Simulation summary

[r2SCAN meta-GGA] TiTaAl4 [Amm2], (010) surface, 3.9 Å film: density of states within about 0.2 eV of the Fermi energy = 0.519 states/eV per atom
[optB88-vdW] NbMoSe₄ [P3̄m1], neutral H in an interstitial position, 36-atom supercell, elemental reference states (remark: doubtful: it includes the strain energy of another functional's geometry): E_form = 0.86 eV
[DFT (PBEsol)] ScV₂Ni₂N₅ [Cmmm] (remark: doubtful: the cell and its end members may not have kept one structure): alloy formation enthalpy from the P4/mmm parent compounds ScV₄N₅ and ScNi₄N₅ = -82.48 meV per atom
[DFT (PBEsol)] sodium iodide [F4̄3m]: volume = 44.0 A^3/atom; vs measured: NaI (Fm-3m): volume 33.90 Å³/atom (diffraction)
[GFN1-xTB (tight binding)] InGaAl₃As₅ [Cm]: highest Gamma-point phonon wavenumber of the calculated cell = 370.7 cm-1
[r2SCAN meta-GGA] SrAl4 [I4/mmm], Y substituting for Sr, 1 in 5: energy of substitution = 0.22 eV
[DFT (PBE)] LaBiGa₂O₆ [R3], neutral Ga monovacancy (site 2 of 2), supercell size: 30 atoms: mean outward displacement of first-shell atoms from the defect site = 0.199 Å, displacement d_max of the most displaced host atom = 0.460 Å
[DFT (PBE)] platinum (111) surface, 6.8 Å thick film: electron work function = 5.73 eV; vs measured: work function 5.7 eV ((111) face, experimental)
[PBE+U] ScCu3In2O6 [C2/m]: computed minimum direct band gap = 1.248 eV
[DFT-LDA] HfTiZr₂O₈ [P1] (remark: doubtful): CBM effective mass = 2.88 m0
[PBE+D3(BJ)] ordered VS₁.₅Te₀.₅ [P3m1], neutral S-on-Te antisite defect, supercell size: 24 atoms: density of states within about 0.4 eV of the Fermi energy = 0.557 states/eV per atom, electron spin polarization in an energy window around EF = -25.04 %, total spin magnetic moment of the cell = 6.479 Bohr magnetons, highest spin magnetic moment among all atomic sites = 0.798 Bohr magnetons
[HSE06 hybrid DFT] ZnInAlO₄ (112̄0) surface [R3m], 6.6 Å thick film: computed minimum direct band gap = 3.286 eV